Calculated properties

With GGA-PBEsol, we obtain for Ag$_{2}$S (silver sulfide) in Pn$\bar{3}$m (remark: doubtful) an average nearest-neighbour interatomic distance of 2.306 Å, a lattice constant a of 5.326 Å and a ⟨d⟩ from the Ag site to its 2 NNs of 2.306 Å.
With GGA-PBEsol, we obtain for Nb in Im-3m (at 5 GPa) an average volume per atom of 17.0 Å3/atom. In the lab, Nb (Im-3m) at ambient pressure shows a volume of 17.98 Å³/atom (diffraction).
With PET-MAD-S 1.6 (machine-learned potential), we obtain for RuAl6 in R-3 an elastic tensor component C$_{44}$ of 95.94 GPa, a VRH Poisson's ratio of 0.221, a longitudinal sound speed in the polycrystalline material of 7.302 km/s, an aggregate shear-wave velocity V$_{S}$ of 4.369 km/s and an elastic Debye temperature θ$_{D}$ of 589.3 K. Experimentally, RuAl6 (Cmcm) has a Debye temperature of 458 K (polycrystal, calorimetric, T³ term of the heat capacity below 3 K).
With GGA-PBEsol, we obtain for Y$_{2}$Ni$_{3}$S$_{2}$ in R$\bar{3}$m an average volume per atom of 16.3 Å3/atom.
With r²SCAN, we obtain for NbTa$_{2}$N$_{3}$ in R32 a ΔE$_{f}$ of -1.36 eV/atom.
Calculations on SnKP in P6$_{3}$mc (constrained to the KSnAs lattice) with rev-vdW-DF2 yield a minimum optical phonon frequency ω$_{min}$ at the Γ point (imaginary modes negative) of 36.86 cm-1.
With GGA-PBEsol, we obtain for C49 titanium disilicide in Cmcm an aggregate shear-wave velocity V$_{S}$ of 5.308 km/s and an elastic Debye temperature θ$_{D}$ of 723.5 K. In the lab, TiSi2 (Fddd) shows a transverse speed of sound of 5.34 km/s (at room temperature, from the elastic constants, on a single crystal) and a Debye temperature of 662 K (single crystal, calorimetric, T^3 term of the specific heat).
With PET-MAD-S 1.6 (machine-learned potential), we obtain for Na3As-type sodium phosphide (+2% (0001) biaxial strain, out-of-plane dimension fixed) a minimum optical phonon frequency ω$_{min}$ at the Γ point (imaginary modes negative) of -40.54 cm-1.
With WC, we obtain for zinc-blende BP in F-43m (-3% biaxial strain in the (001) plane) an average volume per atom of 11.3 Å3/atom. In the lab, unstrained BP (F-43m) shows a volume of 11.68 Å³/atom (diffraction).
With LDA, we obtain for Cs$_{4}$ICl$_{3}$ in Im$\bar{3}$m an average volume per atom of 34.7 Å3/atom.
Calculations on 1T-tin disulfide (under an applied pressure of 1.5 GPa) with PBE+D3(BJ) yield a lattice constant a of 3.649 Å, a length of lattice vector c of 5.590 Å, a mass density of 4.709 g/cc, an average nearest-neighbour interatomic distance of 2.573 Å, a shortest Sn–X distance (X in the first shell) of 2.573 Å and a longest center-to-vertex distance in the Sn coordination polyhedron of 2.573 Å. When SnS2 (CdI2 type, P-3m1) at ambient pressure is measured, a = 3.646, c = 5.88 Å. When SnS2 (hexagonal, P-3m1) at ambient pressure is measured, the density is 4.5 g/cm³.
Calculations on scheelite-type NaO$_{4}$I in I4$_{1}$/a with GGA-PBEsol yield a G$_{VRH}$ of 16.17 GPa, a VRH-averaged elastic modulus E of 41.40 GPa, an elastic tensor component C$_{11}$ of 57.73 GPa, an elastic tensor component C$_{12}$ of 19.38 GPa and an elastic tensor component C$_{13}$ of 19.33 GPa.